compound & symmetry & system & lab value & method & remark & volume [Å³ per atom] \\
\hline
silicon(IV) oxide (SiO$_2$) & P3$_2$21 & pressure: 9 GPa & SiO2 (P3221) at ambient pressure: volume 12.56 Å³/atom (diffraction) & rigid-ion Morse (force field) & - & 10.9 \\
Co$_2$I$_2$OSe & P4mm & - & - & DFT-PBE & - & 22.3 \\
NbHfPb$_{2}$O$_{6}$ & P4/mmm & - & - & DFT-PBEsol & - & 13.5 \\
ordered Sn$_{0.4}$Si$_{0.6}$ & R3m & - & - & GFN1-xTB (tight binding) & - & 26.1 \\
PbMnI4 & R-3m & - & - & PBE+D3(BJ) & - & 36.5 \\
AgNi2SbO4 & P4/nmm & - & - & PBE+U & - & 15.7 \\
Br$_5$Cd$_2$ClFe & P3m1 & -0.75% biaxial strain parallel to (0001) & - & rVV10 & - & 27.0 \\
Ba$_2$BiO$_6$Sb & Fm$\bar{3}$m & -1.2% biaxial strain parallel to (001) & unstrained Ba2BiO6Sb (Fm-3m): volume 15.79 Å³/atom (diffraction) & DFT-PBE & - & 16.0 \\
BaO$_6$SnSrZr & P4/nmm & - & - & rigid-ion Morse (force field) & - & 14.2 \\
In$_3$Rh & P4$_2$/mnm & - & - & DFT-PBEsol & - & 22.0 \\
Mn$_5$Pt$_2$Re & P4/mmm & - & - & SevenNet-l3i5 (machine-learned potential) & doubtful: it relaxed to a cell whose proportions differ from the given one's by over 8% & 13.7 \\
BaZnOS & Cmcm & - & volume 19.47 Å³/atom (240 K, diffraction) & PBEsol+U & - & 18.9 \\
B$_3$N$_5$Sc$_2$ & C2 & - & - & DFT-PBEsol & - & 8.7 \\
AsBeLi & P4/nmm & -2% [100] uniaxial strain & unstrained AsBeLi (P4/nmm): volume 14.57 Å³/atom (diffraction) & WC & - & 14.0 \\
ordered Hf$_{0.5}$Zr$_{0.5}$Se$_2$ & I$\bar{4}$m2 & - & - & rev-vdW-DF2 & - & 26.0 \\
SnGe3Te4 & C2/m & -2.4% uniaxial strain along [100] & - & DFT (r2SCAN) & - & 27.7 \\